Formula, Space group, System, Theory, Remark, Result, measured
PbSiC₂(112̄0) surface, R3m, film thickness 5.1 Å, DFT (PBEsol), -, surface energy σ 1.11 J/m², -
Ge₃Si₂C, P3m1, "As at the Ge position (As_Ge) (next to 3 Ge and 1 Si), substitution level 1/12", DFT (PBEsol), -, substitution energy 0.08 eV, -
hexagonal Ag₂O, P3̄m1, "Pb at the Ag position (Pb_Ag), substitution level 1/18", DFT (PBEsol), -, electronic DOS in a window of about ±0.4 eV centered on the Fermi energy 0.479 states/eV per atom, -
WS₂, P6₃/mmc, "2D sheet, 4 monolayers", r2SCAN+rVV10, -, E_vac − E_CBM 4.07 eV, "WS2 (R3m): electron affinity = 3.62 eV (film, 1 layer, inverse photoemission with UPS)"
Zr₂CuSe₄, I4₁/amd, "neutral antisite Cu on the Se sublattice (Cu_Se), 28-atom simulation cell", DFT (PBE), -, electronic DOS in a window of about ±0.4 eV centered on the Fermi energy 0.429 states/eV per atom, -
IrCoGeSi(100) surface, P2₁, film thickness 13.9 Å, revPBE, doubtful: it includes the strain energy of another functional's geometry, surface energy σ 1.37 J/m², -
InGaAlAs₃(112̄0) surface, P3m1, film thickness 8.2 Å, PBE+D3(BJ), -, E_vac − E_VBM 5.08 eV, -
trirutile MgTa₂O₆(001) surface, -, film thickness 18.4 Å, DFT (PBE), doubtful: it includes the strain energy of another functional's geometry, surface energy σ 1.96 J/m², -
ordered Mg₀.₅Hg₀.₅S(112̄0) surface, R3m, film thickness 6.1 Å, PBEsol+D3(BJ), -, E_vac − E_VBM 5.79 eV, -
ordered Ta₀.₅Nb₀.₅As₀.₅P₀.₅, Imm2, -, DFT (PBEsol), -, electronic DOS in a window of about ±0.2 eV centered on the Fermi energy 0.153 states/eV per atom; Fermi velocity averaged over the Fermi surface 3.474 10⁵ m/s, -
PtTe₂, P3̄m1, -, PBE+D3(BJ), -, lattice parameter a 4.050 Å; lattice parameter c 5.101 Å, "a = 4.026, c = 5.221 Å (Cd(OH)2 type, 293 K, X-ray powder diffraction)"
Sb2SeTe2, R3m, "sheet, 1 layer", r2SCAN+D3(BJ), -, calculated band gap 0.95 eV, "bulk Sb2SeTe2 (alloy, R-3m): band gap = 0.38 eV (4.2 K, infrared transmission)"
ordered AlP₀.₂₅As₀.₅Sb₀.₂₅, P3m1, -, PET-MAD-S 1.6 (machine-learned potential), without LO-TO splitting, highest Γ-point phonon frequency 423 cm⁻¹, -
LaY₂H₆F₃, R3̄m, -, revPBE, doubtful: it includes the strain energy of another functional's geometry, heat of formation -1.70 eV per atom, -
Li₄SrS₂Br₂, P4/mmm, "Hg at the Li position (Hg_Li), substitution level 1/16", MACE-MPA-0 (machine-learned potential), -, substitution energy 2.54 eV, -
HfSi₅C₆, Pm, -, DFT (PBEsol), -, calculated largest gap near EF 1.122 eV; calculated energy gap between occupied and unoccupied states 1.122 eV, -
HfNbAlC, P3̄m1, "Sc at the Hf position (Sc_Hf), 12.5% Sc substitution", DFT (PBE), -, electronic DOS in a window of about ±0.4 eV centered on the Fermi energy 0.356 states/eV per atom, -
TaCoMo, P3m1, -, DFT (PBE), -, lattice parameter a 4.435 Å; lattice parameter c 2.673 Å; calculated density 12.25 g/cm3; mean NN distance 2.673 Å; mean interatomic distance between cobalt and its 8 nearest neighbouring atoms 2.695 Å, -
Zn6P3I2Cl, -, sheet, HSE06@PBE, -, calculated band gap 1.76 eV, -
TaMo, Cmmm, -, DFT (PBE), doubtful: it includes the strain energy of another functional's geometry, heat of formation -0.08 eV per atom, -
Cd3SeS2, Imm2, -, r2SCAN meta-GGA, -, harmonic mean of the directional hole effective masses 0.325 m₀; highest Gamma-point phonon wavenumber of the calculated cell 283.4 cm⁻¹; ΔE_mix vs. F4̄3m CdSe and F4̄3m CdS 3.186 meV atom⁻¹, -
Na₃AsP₂H₁₈, P3̄m1, -, DFT (PBE), -, calculated density 1.709 g/cm3; mean NN distance 1.658 Å; lattice parameter a 6.448 Å; lattice parameter c 6.042 Å; mean interatomic distance between phosphorus and its 6 nearest neighbouring atoms 1.507 Å; mean interatomic distance between arsenic and its 6 nearest neighbouring atoms 1.634 Å, -
CuS(001) surface, Cmcm, film thickness 13.2 Å, DFT (PBE), doubtful: it includes the strain energy of another functional's geometry, surface energy σ 0.80 J/m², -
diamond (C), -, "(111) surface plane, H-terminated 8.2 Å slab", r2SCAN meta-GGA, -, E_vac − E_VBM 3.69 eV, -
ordered SnS₀.₇₅Se₀.₂₅, Pm, "2D sheet, layer count 1", HSE06@PBE, doubtful, E_vac − E_VBM 4.51 eV, -
Si₃GeSn₂, Imm2, -, DFT (PBE), without LO-TO splitting, highest Γ-point phonon frequency 411 cm⁻¹, -
spinel Zr₃N₄, -, -, DFT (PBE), -, lattice parameter a 9.160 Å, -
ordered Hf₀.₅Ti₀.₅C, R3̄m, -, DFT (PBEsol), -, electronic DOS in a window of about ±0.4 eV centered on the Fermi energy 0.164 states/eV per atom, -
ZrTiSi2, Pmc21, "(010) surface, 10.4 Å film", DFT-LDA, -, E_vac − EF 3.99 eV, -
Cs₂KScV₂O₈, P3m1, -, DFT (PBE), -, ΔE_mix vs. P3̄m1 Cs₃ScV₂O₈ and P3̄m1 K₃ScV₂O₈ -2.422 meV atom⁻¹, -
fcc Ti(001) surface, -, film thickness 10.3 Å, WC, -, E_vac − EF 4.06 eV, Ti (P63/mmc): work function = 4.33 eV
InAlS₃, R32, -, PBE+D3, -, harmonic mean of the directional hole effective masses 0.676 m₀, -